First-principles data

formula  symmetry  case  method  volume [Å³/atom]  experiment
HfNi4As4  #6  -  r2SCAN+rVV10  14  -
Ta2S5  P21/m  -  r2SCAN+rVV10  20  -
rock-salt ZrC  Fm-3m  no spin  r2SCAN  13  ZrC (Fm-3m): volume = 12.98 Å³/atom (298 K, diffraction)
Ba2OsC2  #58  -  r2SCAN  24  -
LiMoO2  #227  -  r2SCAN+U  10  -
MnCo3Ga4  #139  -  r2SCAN  12  -
TiTa2AgZnSn2Ge  #8  -  r2SCAN  19  -
Cu3NiO4  #2  -  r2SCAN+U  10  -
BaCoInO4  #1  -  r2SCAN+U  14  -
Ag2InAlO4  Pnnm  -  r2SCAN  13  -
Au2InSn2Si3  #164  -  r2SCAN  23  -
Cr2WO6  #150  -  r2SCAN+U  10  Cr2WO6 (P42/mnm): volume = 10.28 Å³/atom (diffraction)